Q: What does HSE06 give for Mn3Co2IrSi6 (#12)?
A: The computed VBM–CBM gap is 0.00 eV.

Q: What does r²SCAN+D3(BJ)+SOC give for the (110) surface of Ag3Cu2 (#99) (6.1 Å film)?
A: The computed VBM–CBM gap is 0.00 eV.

Task: estimate the HISS result for an ultrathin sheet of Sn2SSe3 (#8) (1 layer).
Answer: computed VBM–CBM gap 1.81 eV

Q: What does r²SCANh give for Ag2Ga2SeTe3 (#5)?
A: The computed VBM–CBM gap is 1.23 eV.

Task: estimate the PBEsol result for a (100)-cut slab of CaPd2InGa (about 9 Å thick (on the ordered crystal's own axes), with Al for the outermost Ga).
Answer: computed VBM–CBM gap 0.00 eV

Task: estimate the HSE06 result for the (010) surface of Au5Zn2Al2 (C2/m) (8.7 Å film).
Answer: computed VBM–CBM gap 0.00 eV

Q: What does r²SCAN give for Sc2ZrIn (#119)?
A: The computed VBM–CBM gap is 0.00 eV.

Task: estimate the HSEsol+SOC result for the (11-20) surface of Mg2Zn3Se4Te (#160) (8.2 Å film).
Answer: computed VBM–CBM gap 2.76 eV

Task: estimate the HSE06 result for a (11-20) film of LaYO2 (about 13 Å thick (on the ordered crystal's own axes), with Lu for the outermost La).
Answer: computed VBM–CBM gap 0.00 eV

Q: What does r²SCAN give for ZrAs (#225)?
A: The computed VBM–CBM gap is 0.00 eV.
When ZrAs (P63/mmc) is measured, the band gap is 0 eV (metallic, no gap).

Q: What does PBEsol give for a (010)-cut slab of V2FePt3 (about 11 Å thick ({110} on the underlying tetragonal axes), with Co for the outermost Pt) (remark: doubtful)?
A: The computed VBM–CBM gap is 0.00 eV.

Q: What does HSE06 give for the (100) surface of Ag4ZnIn2 (C2/m) (11.6 Å film)?
A: The computed VBM–CBM gap is 0.00 eV.

Q: What does PBEsol give for ZrPd6In (#123)?
A: The computed VBM–CBM gap is 0.00 eV.

Task: estimate the HSE03 result for Li5Y3 (#38) (remark: doubtful).
Answer: computed VBM–CBM gap 0.00 eV

Task: estimate the HSE06+D3(BJ) result for CuSn3O4 (I4mm) (remark: doubtful).
Answer: computed VBM–CBM gap 1.12 eV

Q: What does PBEsol give for the (10-10) surface of ZrTi5 (#189) (17.7 Å film)?
A: The computed VBM–CBM gap is 0.00 eV.